At the GGA-PBE level, ordered Mg₀.₈₇₅Zn₀.₁₂₅O in P2/m (at 3 GPa) shows a harmonic average of the effective mass of holes over crystal directions of 2.463 m₀.
In the lab, unstrained C (Fd-3m) shows a volume of 5.67 Å³/atom (diffraction). According to AIREBO (force field), cubic diamond (C) (under biaxial strain of -2% in the (001) plane) has a volume of 5 Å³ per atom.